Computed values

DFT-PBEsol predicts that Ga2Al2SnO8 (space group C2/m) has a VRH shear modulus G of 74.59 GPa, an aggregate Young's modulus Y (VRH) of 194.1 GPa, a ν_VRH of 0.301, a polycrystalline longitudinal sound velocity of 7.234 km/s and an aggregate shear-wave velocity VS of 3.857 km/s.
DFT-PBEsol predicts that ordered ScTa0.5Nb0.5O4 (space group P2) has a VRH shear modulus G of 70.09 GPa and an aggregate Young's modulus Y (VRH) of 186.0 GPa.
PET-OMat-S (machine-learned potential) gives ordered Sc0.625Al0.375N (space group C2/m) a VRH shear modulus G of 139.9 GPa, an aggregate Young's modulus Y (VRH) of 342.9 GPa, a ν_VRH of 0.225, a polycrystalline longitudinal sound velocity of 9.740 km/s, an aggregate shear-wave velocity VS of 5.800 km/s and a θD from the mean sound velocity of 875.1 K.
DFT-PBEsol predicts that Y3Sc4N7 (space group R-3m) (R-3m-ordered, unlike-pair fraction 43%) has a VRH shear modulus G of 141.6 GPa, an aggregate Young's modulus Y (VRH) of 340.6 GPa, an E − E(R3m ordering) of -1.234 meV per atom, a ν_VRH of 0.202, a polycrystalline longitudinal sound velocity of 8.564 km/s and an aggregate shear-wave velocity VS of 5.231 km/s.
DFT-PBEsol predicts that ordered Sn0.125Si0.875 (space group P-43m) has a VRH shear modulus G of 52.25 GPa, an aggregate Young's modulus Y (VRH) of 129.8 GPa, an elastic constant C11 of 136.7 GPa, an elastic constant C12 of 57.41 GPa, an elastic constant C44 of 62.86 GPa and a ν_VRH of 0.242.
Experiment gives GaN (F-43m) a C11 of 285 GPa (4.7 K, picosecond acoustics). Experiment gives GaN (F-43m) a Young's modulus of 293 GPa (film, Berkovich nanoindentation), a C12 of 149 GPa (film, 515 nm, 295 K, surface Brillouin scattering) and a C44 of 157.7 GPa (film, 515 nm, 295 K, surface Brillouin scattering). Experiment gives GaN (P63mc) a shear modulus of 118 GPa. DFT-PBEsol gives zinc-blende GaN (space group F-43m) a VRH shear modulus G of 106.9 GPa, an aggregate Young's modulus Y (VRH) of 269.7 GPa, an elastic constant C11 of 271.2 GPa, an elastic constant C12 of 147.0 GPa and an elastic constant C44 of 153.8 GPa.
PET-OMat-S (machine-learned potential) gives TaTi2VO8 (space group Pmmm) a VRH shear modulus G of 84.14 GPa, an aggregate Young's modulus Y (VRH) of 221.8 GPa, a ν_VRH of 0.318, a polycrystalline longitudinal sound velocity of 7.465 km/s, an aggregate shear-wave velocity VS of 3.856 km/s and a θD from the mean sound velocity of 575.5 K.
DFT-PBEsol gives LiIn (space group Pm-3m) a VRH shear modulus G of 23.19 GPa, an aggregate Young's modulus Y (VRH) of 57.22 GPa, an elastic constant C11 of 49.14 GPa, an elastic constant C12 of 29.12 GPa, an elastic constant C44 of 40.25 GPa and a ν_VRH of 0.234.